Simulation summary

1. W-Ni compound WNi (Cmcm, no. 63): r2SCAN N(E) within ~0.2 eV of EF 0.712 states/eV per atom
2. 2H-AuAlO₂ (P6₃/mmc, no. 194): HSE06 (remark: without LO-TO splitting) highest optical phonon frequency at Γ 813 1/cm
3. platinum aluminum fluoride PtAlF₆ (C2/m, no. 12): vdW-DF-cx N(E) within ~0.2 eV of EF 0.679 states/eV per atom
4. Ba₂MnZn₂As₂O₂ (I4/mmm, no. 139), (001)-plane biaxial strain: +0.5%: HSE06 magnetic moment 0.55 μB per atom
5. HfTa₃CN₃ (Pm3̄m, no. 221): HSE03 N(E) within ~0.2 eV of EF 0.394 states/eV per atom, G_Hill 168.8 GPa, Hill-averaged Young's modulus 434.2 GPa, elastic modulus C11 685.5 GPa, elastic modulus C12 164.8 GPa, elastic modulus C44 125.4 GPa
6. CuSiP2 (P-4m2): LDA volume 17.0 Å^3/atom
7. potassium praseodymium yttrium sulfide K₃Pr₂YS₆ (C2/m, no. 12): r²SCAN+SOC directional harmonic mean hole mass ⟨1/mh*⟩⁻¹ 1.092 m₀, largest on-site spin moment 1.858 Bohr magnetons, largest absolute orbital contribution to an atom's magnetic moment 0.406 Bohr magnetons
8. RhGeO₄ (Cmmm, no. 65), uniaxial strain ε = +1% along [010]: PBEsol+DMFT highest long-lived on-site d-electron moment in the paramagnetic (PM) phase 0.409 Bohr magnetons, max. d-shell μ_inst 1.358 Bohr magnetons, quasiparticle mass enhancement factor m*/mb 1.565
9. zirconium tin oxide ZrSn₂O₆ (P3̄1m, no. 162): rigid-ion Morse (force field) elastic modulus C44 159.0 GPa, ν_VRH 0.269, longitudinal wave velocity of the polycrystalline aggregate 7.706 km/s, transverse wave speed cT in a polycrystalline solid 4.330 km/s, θD^el 625.3 K
10. Ti-Pd-Au compound Ti₄PdAu (Cmmm, no. 65): HSE06 N(E) within ~0.2 eV of EF 0.408 states/eV per atom
11. Mn-Ir-Ga compound MnIr₂Ga (Fm3̄m, no. 225): HSE06 (remark: without LO-TO splitting) highest optical phonon frequency at Γ 263 1/cm
12. Zr3S4Se2 (P3m1): LDA calculated electronic band gap 0.47 eV
13. BaGeAs2O8 (C2/m), -1% biaxial strain in the (001) plane: rMS-RPBEl elastic strain energy 2.058 meV/atom, average of the two in-plane principal stresses (tension taken as positive) -1.689 GPa
14. Cs2NbOF5 (I4mm): PBEsol G_Hill 4.94 GPa, Hill-averaged Young's modulus 13.25 GPa, elastic modulus C11 20.95 GPa, elastic modulus C12 11.61 GPa, elastic modulus C13 10.08 GPa
15. TiNH (F-43m): TM volume 8.5 Å^3/atom
16. Mg₃Hg₃Se₂S₄ (Cm, no. 8): r2SCAN lowest zone-center optical phonon frequency (negative if imaginary) 24.12 1/cm
17. MoPt2 (Immm): HSE06 volume 14.9 Å^3/atom; vs measured: volume 14.77 Å³/atom (diffraction)
18. Ag2CuPSe4 (I-4): LAK (remark: doubtful: it includes the strain energy of another functional's geometry) enthalpy of formation -0.20 eV per atom
19. wurtz-stannite Cu₂CdSiS₄: HSE06 calculated minimum direct energy gap 2.345 eV; vs measured: band gap 2.45 eV (orthorhombic)
20. AuBS₂ (I4̄2d, no. 122): RS-DDH calculated minimum direct energy gap 2.457 eV
21. Zr₃S₃Se₂Te (P3m1, no. 156), (0001)-plane biaxial strain: -1.6%: r²SCAN+D3(BJ) calculated electronic band gap 0.00 eV
22. double perovskite Ba₂YSbO₆: r2SCAN (remark: without LO-TO splitting) highest optical phonon frequency at Γ 760 1/cm
23. thorium thallium indium fluoride ThTlInF₆ (P6̄, no. 174), (0001)-plane biaxial strain: +3%: r2SCAN lowest zone-center optical phonon frequency (negative if imaginary) -34.15 1/cm, mean clamped-ion dielectric constant 3.250, long-wavelength index of refraction (isotropic average) 1.803
24. beryllium zinc sulfide BeZn₂S₃ (Imm2, no. 44), under an applied pressure of 9 GPa: HSE06 calculated electronic band gap 3.94 eV
25. Ba-Al compound BaAl₃ (Pmmm, no. 47): PBEsol calculated electronic band gap 0.00 eV
26. 1T-HfSe2 (P-3m1): HSE06+D3(BJ) calculated minimum direct energy gap 2.023 eV; vs measured: smallest direct gap 2.02 eV (1T, reflectivity)
27. rhenium titanium boride ReTiB₂ (Amm2, no. 38): AM05 volume 9.8 Å^3/atom
28. Ga₃Al₃N₂Sb₄ (P3m1, no. 156): LDA volume 22.1 Å^3/atom
29. Mg-Cu-In compound Mg₃Cu₂In (P4/mmm, no. 123), biaxially strained by +1.5% in the (001) plane, cell otherwise fixed: PBEsol+SOC N(E) within ~0.2 eV of EF 0.304 states/eV per atom
30. barium silicide BaSi₂ (P6/mmm, no. 191): PBEsol bulk modulus B 57 GPa; vs measured: BaSi2 (Pnma): bulk modulus 27.9 GPa
31. NbTiCN (P6̄m2, no. 187), using the NbMoCN cell parameters: WC N(E) within ~0.2 eV of EF 0.408 states/eV per atom
32. zirconium selenide ZrSe₂ (I4̄2d, no. 122): r2SCAN calculated electronic band gap 1.90 eV; vs measured: ZrSe2 (1T, P-3m1): band gap 1.1 eV